First-principles data

With WC, we obtain for ordered InP0.5Sb0.5 (No. 166) a density of states within about 0.2 eV of the Fermi level of 0.469 states/eV per atom and a mean Fermi velocity of 8.094 10⁵ m/s.

Calculations on ordered In0.4Ga0.4Al0.2As (No. 8) (+1.5% axial strain along [001] at fixed cross-section) with GFN1-xTB (tight binding) yield a uniaxial stress, positive in tension of 1.155 GPa.

Calculations on LiHgSi12 (P6/mmm) with GGA-PBE yield a formation energy of 0.5 eV/atom.

With GGA-PBE, we obtain for ScFe3Pt3P4 (Amm2) (spins alternating (001) planes) a density of states within about 0.4 eV of the Fermi level of 0.541 states/eV per atom, a largest spin moment on one atom of 0.703 μB and an energy relative to the ferromagnetic start of 5.82 meV per Fe atom.

Calculations on ordered Ba0.5Ca0.5ZrO3 (No. 44) (uniaxial [100] strain of -2.25%) with GGA-PBE yield a longest distance from O to its first shell of neighbours of 2.154 Å and a mean transverse strain of 0.611 %.

Calculations on ordered WS1.5Se0.5 (No. 156) (biaxially strained by -0.5% in the (0001) plane) with PBE+D3(BJ) yield a lattice constant a of 3.168 Å, a lattice constant c of 12.32 Å, a density of 8.418 g/cm³, a mean distance to the nearest neighbour of 2.426 Å, a shortest distance from S to its first shell of neighbours of 2.403 Å and a longest distance from S to its first shell of neighbours of 2.411 Å.

Calculations on GaAl3O6 (R3) with PBE+D3 yield a calculated band gap of 4.5 eV. Experiment gives GaAl3O6 (alloy, R-3c) a band gap of 7.88 eV (film, XPS energy-loss onset).

Calculations on Sc2In2Al3N7 (R3m) with GGA-PBEsol yield an electron effective mass of 0.52 m_e.

With revPBE+D3, we obtain for MgSn5O6 (No. 99) (biaxially strained by +2.4% in the (001) plane) an electron effective mass of 0.34 m_e.

With GGA-PBEsol, we obtain for Ta3TiSi8 (No. 21) (+2.4% axial strain along [010] at fixed cross-section) a density of states within about 0.4 eV of the Fermi level of 0.321 states/eV per atom, an energy relative to the unstrained cell of 9.174 meV/atom and a uniaxial stress, positive in tension of 8.560 GPa.

With PET-OMat-S+D3(BJ) (machine-learned potential), we obtain for ordered In0.5Ga0.5As0.25P0.25Sb0.5 (No. 6) (remark: without LO-TO splitting) a highest zone-center phonon of 308 cm-1.

Calculations on Hg3Zn3S5Se (No. 156) (biaxially strained by +1% in the (0001) plane) with GGA-PBEsol yield a volume of 23 Å³/atom.

Calculations on a two-dimensional crystal of stannic selenide (SnSe2) with r²SCAN yield an electron affinity of 5.2 eV.

With TPSS, we obtain for Zn3SSe2 (No. 71) (remark: doubtful: it includes the strain energy of another functional's geometry) a formation energy of -0.5 eV/atom.

With DFT-LDA, we obtain for caesium chloride (CsCl) (No. 221) (biaxially strained by -1.5% in the (110) plane) a density of 4.539 g/cm³, a mean distance to the nearest neighbour of 3.391 Å, a shortest distance from Cs to its first shell of neighbours of 3.391 Å, a longest distance from Cs to its first shell of neighbours of 3.450 Å and a strain normal to the (110) plane of 1.062 %. As measured, unstrained CsCl (CsCl structure, Pm-3m) has a density of 3.99 g/cm³ (295 K).

With r²SCAN, we obtain for NiRu (No. 123) an elastic Debye temperature of 486.8 K.